Simulation summary

rev-vdW-DF2 predicts that tetragonal LiCl (I4/mmm, #139) has a volume of 20.1 Å³/atom. As measured, LiCl (Fm-3m) has a volume of 17.00 Å³/atom (diffraction). GGA-PBEsol gives trigonal Ga₃P₂Sb (P3m1, #156) (lattice parameters set to In₃P₂Sb values) a shear modulus (Hill average) of 27.23 GPa, a Young's modulus (Hill average) of 55.72 GPa, an elastic constant C11 of 56.45 GPa, an elastic constant C12 of 4.46 GPa, an elastic constant C13 of -1.20 GPa and an elastic constant C33 of 58.31 GPa. GGA-PBEsol predicts that trigonal Mg₄CdZnO₆ (P3̄m1, #164) has a mean electron effective mass of 0.36 m_e. GGA-PBEsol gives HfCrN2 (P-6m2) a net magnetic moment of 0.44 μB/atom. GGA-PBEsol gives rhombohedral AlInN₂ (R3̄m, #166) (lattice parameters set to ScInN₂ values) (remark: doubtful) a static dielectric constant of 111.5. revPBE predicts that tetragonal NaYBi₆ (P4/mmm, #123) ((001) in-plane biaxial strain of -1%) (remark: doubtful: it relaxed to a cell whose proportions differ from the given one's by over 8%) has a density of states within about 0.2 eV of the Fermi level of 0.500 states/eV per atom, an energy relative to the unstrained cell of 0.650 meV/atom and a mean in-plane stress, positive in tension of -0.165 GPa. WC predicts that lacunar spinel Mo₄AlS₈ (F4̄3m, #216) (remark: doubtful: the smearing may have much effect on the result) has a spin polarisation near the Fermi level of -9.69 % and a largest spin moment on one atom of 0.125 μB. LDA gives monoclinic ScSbTe₃ (C2/m, #12) (remark: doubtful: it includes the strain energy of another functional's geometry) a formation energy of -0.62 eV/atom. PET-MAD-S 1.6 (machine-learned potential) predicts that CrB-type NiB (-1.5% [001] uniaxial strain) has a lowest optical phonon at the zone centre (negative if imaginary) of 191.2 cm⁻¹. GGA-PBEsol predicts that hexagonal Mn₂IrCoGe₂ (P6̄m2, #187) ((0001) in-plane biaxial strain of +2%) has a strain normal to the (0001) plane of -0.988 %. r2SCAN+rVV10 predicts that MoGeSi (Cmcm) (+1% biaxial strain in the (010) plane) has a calculated band gap of 0.00 eV. PET-OMAD-S (machine-learned potential) predicts that tetragonal Ga₃N₂Bi (I4̄m2, #119) has a lowest optical phonon at the zone centre (negative if imaginary) of 25.28 cm⁻¹. GGA-PBE predicts that tetragonal SnSiO₄ (P4̄2₁m, #113) has a lowest optical phonon at the zone centre (negative if imaginary) of 152.5 cm⁻¹, a mean electronic relative permittivity of 4.131 and a long-wavelength refractive index (mean over directions) of 2.033. GGA-PBE predicts that rhombohedral CaPtF₆ (R3̄, #148) has a static dielectric constant of 4.9. Stillinger-Weber (force field) gives CdZnSe2 (P3m1) (+0.5% uniaxial strain along [0001]) an energy relative to the unstrained cell of 0.154 meV/atom and a uniaxial stress, positive in tension of 0.401 GPa. GGA-PBE predicts that CuMnO2 (P-1) (+3% uniaxial strain along [001]) (remark: doubtful) has a hole mass (harmonic mean over directions) of 2.217 m_e. GGA-PBEsol predicts that rhombohedral MgTiNi₂Bi₂ (R3m, #160) has a lattice constant a of 4.293 Å, a lattice constant c of 21.14 Å, a density of 8.970 g/cm³, a mean distance to the nearest neighbour of 2.572 Å, a shortest distance from Mg to its first shell of neighbours of 2.668 Å and a longest distance from Mg to its first shell of neighbours of 3.043 Å. GGA-PBEsol gives trigonal LaTiO₃ (P3̄m1, #164) a net magnetic moment of 0.03 μB/atom. Measurements on LaTiO3 (phase not stated) find a saturation moment per atom of 0.0014 μB (4.2 K, weak ferromagnet). PET-OMat-S (machine-learned potential) gives orthorhombic MoIrSiGe (Pmm2, #25) a lowest optical phonon at the zone centre (negative if imaginary) of 39.98 cm⁻¹. GGA-PBE gives triclinic PbGeSi₂N₄O₂ (P1, #1) a volume of 14.4 Å³/atom. LAK predicts that tetragonal Ba₂AlTaO₆ (P4/mmm, #123) has a volume of 13.2 Å³/atom. GGA-PBEsol gives orthorhombic WMo (Cmme, #67) ((001) in-plane biaxial strain of -1.5%) a lattice constant a of 3.090 Å, a lattice constant b of 4.376 Å, a lattice constant c of 9.009 Å, a density of 15.25 g/cm³, a mean distance to the nearest neighbour of 2.679 Å and a shortest distance from W to its first shell of neighbours of 2.679 Å. GGA-PBE predicts that orthorhombic PbHg₂ZnTe₄ (Pmm2, #25) has a volume of 38.0 Å³/atom. MACE-MPA-0 (machine-learned potential) gives monoclinic Mg₄HfSiO₈ (C2/m, #12) (at a pressure of 8 GPa) a volume of 10.5 Å³/atom. rev-vdW-DF2 predicts that Sc2Ge2Te5 (P-3m1) (+0.5% uniaxial strain along [11-20]) (remark: doubtful) has a hole mass (harmonic mean over directions) of 0.609 m_e. PET-MAD-S 1.6+D3(BJ) (machine-learned potential) predicts that rhombohedral LiBiBr₄ (R3̄m, #166) has a shear modulus (Hill average) of 8.17 GPa, a Young's modulus (Hill average) of 22.55 GPa, an elastic constant C11 of 41.07 GPa, an elastic constant C12 of 20.00 GPa, an elastic constant C13 of 28.51 GPa and an elastic constant C33 of 52.86 GPa. GGA-PBE predicts that Mg3CdCo2Te6 (Pm) has a volume of 31.8 Å³/atom. GGA-PBEsol gives merenskyite (PdTe₂) ((0001) in-plane biaxial strain of +1.2%) a lowest optical phonon at the zone centre (negative if imaginary) of 77.30 cm⁻¹. optB88-vdW predicts that CdZnTe2 (Cm) (-1.5% biaxial strain in the (001) plane) has a calculated smallest direct gap of 0.860 eV. GFN1-xTB (tight binding) gives NbW3S8 (Imm2) a volume of 16.9 Å³/atom. SevenNet-0 (machine-learned potential) predicts that cubic NiFe₂ (Fm3̄m, #225) has a volume of 13.3 Å³/atom. PET-OMat-S (machine-learned potential) gives cubic SrNaIn₂ (Fm3̄m, #225) (-2.4% [110] uniaxial strain) a lowest optical phonon at the zone centre (negative if imaginary) of 56.80 cm⁻¹.